{"compound": "Mg6NiPd5", "space_group": "#164", "method": "r2SCAN", "volume [Å³ per atom]": 15.4}
{"compound": "Sr2AuSi3", "space_group": "P6/mmm", "method": "revTPSS", "volume [Å³ per atom]": 23.2}
{"compound": "Sr3Sc4O9", "space_group": "#146", "method": "r2SCAN", "volume [Å³ per atom]": 13.7}
{"compound": "NaNbO2", "space_group": "#194", "lab value": "volume = 11.01 Å³/atom (diffraction)", "method": "r2SCAN+rVV10", "volume [Å³ per atom]": 10.8}
{"compound": "LiCaTiTaO6", "space_group": "#146", "method": "r2SCAN", "volume [Å³ per atom]": 11.2}
{"compound": "CuAlGe2P4", "space_group": "#82", "method": "r2SCAN", "volume [Å³ per atom]": 19.4}
{"compound": "Ba3P", "space_group": "R-3m", "method": "r2SCAN+rVV10", "volume [Å³ per atom]": 53.9}
{"compound": "BaTaNbO6", "space_group": "P2/m", "method": "r2SCANh", "volume [Å³ per atom]": 13.8}
{"compound": "Zr(TeO3)2", "space_group": "#205", "method": "PBE0", "volume [Å³ per atom]": 19.5}
{"compound": "Ir2CoGa", "space_group": "#225", "method": "r2SCAN", "volume [Å³ per atom]": 13.3}
{"compound": "AlSi2C2N", "space_group": "#156", "method": "r2SCAN", "volume [Å³ per atom]": 10.4}
{"compound": "Rb2SnBr2F2", "space_group": "#62", "method": "r2SCAN+rVV10", "volume [Å³ per atom]": 28.2}
{"compound": "TlYTe4", "space_group": "I4/mcm", "method": "r2SCAN+rVV10", "volume [Å³ per atom]": 33.1}
{"compound": "AlBS3", "space_group": "C2/m", "method": "r2SCAN", "volume [Å³ per atom]": 22.6}
{"compound": "LiSnS", "space_group": "#12", "method": "r2SCAN", "volume [Å³ per atom]": 25.6}
{"compound": "Cs2NiTe2", "space_group": "#55", "method": "r2SCAN+rVV10", "volume [Å³ per atom]": 35.1}
{"compound": "K2MgGa3F12", "space_group": "#224", "method": "r2SCAN", "volume [Å³ per atom]": 13.6}
{"compound": "Fe2Ni", "space_group": "I4/mmm", "method": "r2SCAN", "volume [Å³ per atom]": 11.4}
{"compound": "TaCu3Po4", "space_group": "#215", "method": "r2SCAN", "volume [Å³ per atom]": 28.3}
{"compound": "orthorhombic Y2TiO5", "space_group": "Pnma", "method": "r2SCAN+rVV10", "volume [Å³ per atom]": 13.3}
{"compound": "MgZr2N3", "space_group": "#71", "method": "r2SCAN+rVV10", "volume [Å³ per atom]": 11.5}
{"compound": "In3Ge(PF6)3ClF", "space_group": "#1", "method": "r2SCAN", "volume [Å³ per atom]": 16.9}
{"compound": "ZnSc4Ge3O4", "space_group": "#115", "method": "PBEsol", "volume [Å³ per atom]": 15.3}
{"compound": "2H-CuInO2", "space_group": "P63/mmc", "lab value": "CuInO2 (R-3m): volume = 13.60 Å³/atom (diffraction)", "method": "r2SCAN+U", "volume [Å³ per atom]": 13.7}
{"compound": "BaCuScTe3", "space_group": "#63", "method": "r2SCAN", "volume [Å³ per atom]": 29.6}
{"compound": "Ta2AsTe", "space_group": "#187", "method": "r2SCAN", "volume [Å³ per atom]": 19.3}
{"compound": "KAl2GeAs", "space_group": "#10", "method": "r2SCAN+rVV10", "volume [Å³ per atom]": 24.0}
{"compound": "Mg2OsTcO6", "space_group": "#146", "method": "r2SCAN", "volume [Å³ per atom]": 10.5}
{"compound": "Be6SiO8", "space_group": "Pnma", "method": "r2SCAN", "volume [Å³ per atom]": 7.6}
{"compound": "ZrAlGe2", "space_group": "#123", "method": "r2SCAN", "volume [Å³ per atom]": 17.6}
{"compound": "Cs2AgSbSe4", "space_group": "Fddd", "method": "r2SCAN+rVV10", "volume [Å³ per atom]": 35.2}
{"compound": "HgAl2GeAs4", "space_group": "#121", "method": "r2SCAN", "volume [Å³ per atom]": 24.0}